Computed values

hexagonal VTe₂ (P6₃mc, no. 186) (pressure: 1 GPa) was studied in rev-vdW-DF2+SOC, where its calculated band gap equals 0.00 eV.
Within hybrid DFT (HSE06), monoclinic Hf₂Ag₂ZnF₁₄ (C2/m, no. 12) (pressure: 2.5 GPa) is found to have a calculated band gap of 0.95 eV.
monoclinic Cs₂Hg₂Br₂I₃Cl (Pm, no. 6) (+1.6% axial strain along [001] at fixed cross-section) was studied in DFT (r2SCAN) (remark: doubtful: the cell may not be fully relaxed), where its calculated band gap equals 2.48 eV.
Within hybrid DFT (HSE06), tetragonal Sr₂PtCoSi₂ (P4̄m2, no. 115) (under biaxial strain of +0.8% in the (001) plane) is found to have a calculated band gap of 0.00 eV.
tetragonal B₄P₃As (I4̄2m, no. 121) (-2% [001] uniaxial strain) was studied in DD-RSH-CAM, where its calculated band gap equals 1.51 eV.
rhombohedral Al₇As₄Sb₃ (R3, no. 146) was studied in DFT-PBEsol, where its calculated band gap equals 1.18 eV. In experiments on Al7As4Sb3 (alloy, F-43m), the band gap is 1.64 eV (film, photocurrent spectrum).
Within DFT (r2SCAN), cubic TiFeCo₄ (F4̄3m, no. 216) (remark: doubtful) is found to have a calculated band gap of 0.00 eV.
tetragonal Nb₂MnPt₉ (P4/mmm, no. 123) was studied in DFT-PBEsol, where its calculated band gap equals 0.00 eV.
TaNi3 (Pm-3m) was studied in hybrid DFT (HSE06), where its calculated band gap equals 0.00 eV.
triclinic C₂H₇N₃S₂ (P1̄, no. 2) (pressure: 1 GPa) was studied in DD-r²SCANH, where its calculated band gap equals 3.23 eV.
Within DFT (r2SCAN), tetragonal Mo₁₀B₄AsP (I422, no. 97) is found to have a calculated band gap of 0.00 eV.
beta-V₂O₅ (P2₁/m, no. 11) (under biaxial strain of +2% in the (001) plane) was studied in HSE06+D3(BJ), where its calculated band gap equals 2.72 eV. As measured, unstrained V2O5 (orthorhombic alpha-V2O5, Pmmn) has an optical gap of 2.47 eV (powder, UV-Vis absorption).